When low quartz (silica) (shear strain of +2.25% between the [1-100] and [0001] directions) is calculated with RS-DDH, the theoretical smallest valence-to-conduction band gap at the same k-point is 10.43 eV. Experiment gives unstrained SiO2 (P42/mnm) an optical gap of 8.75 eV (single crystal, 290 K, optical absorption threshold).

We ran LAK on orthorhombic AuBPAs in Pmm2 and found that its theoretical E<sub>g</sub> is 0.0 eV.

We ran r²SCAN on tetragonal Hg<sub>2</sub>SiS<sub>4</sub> in I-4 and found that its lattice parameter a is 5.463 Å, its unit-cell parameter c is 10.94 Å, its density is 5.673 g/cm^3, its mean NN distance is 2.264 Å and its mean S NN distance is 2.139 Å.

When cubic calcium indate in Fd-3m is calculated with r²SCAN+D3(BJ), the lowest optical phonon frequency at Γ (imaginary shown as negative) is 93.51 1/cm, the ⟨ε<sub>∞</sub>⟩ is 3.706, the static refractive index n(0) averaged over directions is 1.925 and the extraordinary minus ordinary refractive index is 0.000.

We ran PBEsol on triclinic LiFeCl<sub>6</sub> in P-1 and found that its aggregate shear-wave velocity V<sub>S</sub> is 1.971 km s⁻¹ and its θ<sub>D</sub> from elastic constants is 241.2 K.

We ran r²SCAN on SnS2 in Fd-3m (-2.4% uniaxial strain along [001]) and found that its energy difference ΔE with respect to the unstrained lattice is 2.241 meV/atom and its tension-positive uniaxial stress is -1.251 GPa.

We ran PBEsol+DMFT on orthorhombic Ru<sub>2</sub>PtNi in Pmmm and found that its largest long-lived d-shell local moment in the paramagnetic state is 0.222 μ_B, its largest instantaneous d-shell magnetic moment is 1.593 μ_B and its quasiparticle mass renormalisation is 1.321.

We ran r²SCAN on orthorhombic strontium zinc oxide in Pnma (at 12 gigapascals) and found that its lowest optical phonon frequency at Γ (imaginary shown as negative) is 52.30 1/cm.

We ran r²SCAN+SOC on monoclinic Tl<sub>2</sub>PdHgI<sub>6</sub> in C2/m and found that its ΔE<sub>f</sub> is -0.6 eV/atom.

We ran PBEsol+D3 on chalcopyrite copper aluminum ditelluride (under biaxial strain of -1.6% in the (001) plane) and found that its energy difference ΔE with respect to the unstrained lattice is 2.081 meV/atom and its mean in-plane stress σ<sub>∥</sub> (positive = tensile) is -1.146 GPa.

We ran PBEsol on cubic RbKS in F-43m and found that its isotropic Poisson ratio (VRH) is 0.306, its polycrystalline longitudinal sound velocity is 3.508 km s⁻¹, its aggregate shear-wave velocity V<sub>S</sub> is 1.854 km s⁻¹ and its θ<sub>D</sub> from elastic constants is 188.2 K.

When tetragonal HfTiNi<sub>2</sub>Ge<sub>4</sub> in P4mm (at 10 gigapascals) is calculated with LDA, the electronic density of states near the Fermi level (within about 0.2 eV) is 0.644 states/eV per atom.

When rhombohedral TaMo<sub>6</sub> in R-3m (under biaxial strain of +1% in the (0001) plane) is calculated with r²SCAN, the lowest optical phonon frequency at Γ (imaginary shown as negative) is 157.5 1/cm.

We ran r²SCAN on smithsonite (zinc carbonate) (under biaxial strain of -3% in the (11-20) plane) and found that its lattice parameter a is 4.576 Å, its unit-cell parameter c is 14.51 Å, its density is 4.625 g/cm^3, its mean NN distance is 1.431 Å, its shortest bond length from C to its first coordination sphere is 1.281 Å and its longest C bond length in the first coordination shell is 1.282 Å. When unstrained ZnCO3 (hexagonal, R-3c) is measured, the density is 4.434 g/cm³. When unstrained ZnCO3 (smithsonite, R-3c) is measured, a = 4.653 Å.

When Ta3Nb4 in I4/mmm (-0.8% biaxial strain in the (001) plane) is calculated with r²SCAN, the volume is 18 Å³/atom.

When rhombohedral InGaN<sub>2</sub> in R-3m is calculated with PBEsol, the theoretical smallest valence-to-conduction band gap at the same k-point is 0.617 eV. As measured, In0.5Ga0.5N (alloy, wurtzite, P63mc) has a band gap of 1.75 eV (film, 295 K, optical absorption).

When orthorhombic germanium selenide (-1% uniaxial deformation along [010]) is calculated with LDA, the lowest optical phonon frequency at Γ (imaginary shown as negative) is 33.92 1/cm.

We ran MACE-MPA-0 (machine-learned potential) on HfPbSi2CGe3 in Cm and found that its G<sub>Hill</sub> is 14.43 GPa, its Hill-averaged Young's modulus is 39.62 GPa, its isotropic Poisson ratio (VRH) is 0.373, its polycrystalline longitudinal sound velocity is 3.244 km s⁻¹, its aggregate shear-wave velocity V<sub>S</sub> is 1.460 km s⁻¹ and its θ<sub>D</sub> from elastic constants is 178.8 K.

When rhombohedral YCuZnAl in R3m is calculated with PBEsol, the lowest optical phonon frequency at Γ (imaginary shown as negative) is 124.4 1/cm, the phonon-limited basal-plane resistivity at 300 K is 22.30 micro-ohm cm, the phonon-limited resistivity along the c axis at 300 K is 43.34 micro-ohm cm, the EPC constant λ is 0.524 and the mean free path of electrons at 300 K is 5.477 nm.

When trigonal In<sub>3</sub>Ga<sub>5</sub>Se<sub>5</sub>S<sub>3</sub> in P3m1 is calculated with HSE06+D3(BJ), the ΔE<sub>f</sub> is -0.7 eV/atom.

We ran HSE06 on orthorhombic Ag<sub>2</sub>HgGeS<sub>2</sub>Se<sub>2</sub> in Fmm2 (at the lattice parameters of Ag<sub>2</sub>HgSnS<sub>2</sub>Se<sub>2</sub>) and found that its theoretical smallest valence-to-conduction band gap at the same k-point is 0.739 eV.

We ran r²SCAN on CaY3 in P-6m2 and found that its ab-plane ρ × λ is 31.03 10⁻¹⁶ Ω m² and its ρ × λ parallel to the c axis is 74.04 10⁻¹⁶ Ω m².

We ran optB88-vdW on monoclinic Ca<sub>2</sub>Sn<sub>3</sub>O<sub>8</sub> in C2/m (-1% uniaxial deformation along [010]) and found that its volume is 14 Å³/atom.

When cubic WPtCuZn in F-43m is calculated with PET-OMAD-S (machine-learned potential), the lowest optical phonon frequency at Γ (imaginary shown as negative) is 110.9 1/cm.

When β-HgS in F-43m (+1% biaxial strain in the (001) plane) is calculated with optPBE-vdW (remark: without LO-TO splitting), the highest optical phonon frequency at Γ is 151 1/cm. Experimentally, HgS (F-43m) has a highest zone-centre phonon of 177 cm⁻¹ (film, optical spectra).

We ran r²SCAN on rhombohedral NbMo<sub>3</sub>S<sub>8</sub> in R3m and found that its electronic density of states near the Fermi level (within about 0.4 eV) is 0.319 states/eV per atom.

When trigonal Al<sub>3</sub>PSb<sub>2</sub> in P3m1 (at 4.5 gigapascals) is calculated with r²SCAN0, the theoretical smallest valence-to-conduction band gap at the same k-point is 2.079 eV.

We ran PBEsol on CN in Pnnm (+2.4% biaxial strain in the (010) plane, other dimensions held) and found that its energy difference ΔE with respect to the unstrained lattice is 22.54 meV/atom and its mean in-plane stress σ<sub>∥</sub> (positive = tensile) is 23.42 GPa.

When tetragonal SrRuP in P4/nmm is calculated with HISS, the electronic density of states near the Fermi level (within about 0.2 eV) is 0.405 states/eV per atom.

When orthorhombic Ge<sub>2</sub>As<sub>2</sub>O in Cmc2<sub>1</sub> is calculated with PBEsol, the incompressibility is 28 GPa.

When BeZn2Te3 in Imm2 is calculated with r²SCAN, the ΔE<sub>f</sub> is -0.5 eV/atom.

When Pb2NH in P-3m1 is calculated with vdW-DF2 (remark: without LO-TO splitting), the highest optical phonon frequency at Γ is 474 1/cm.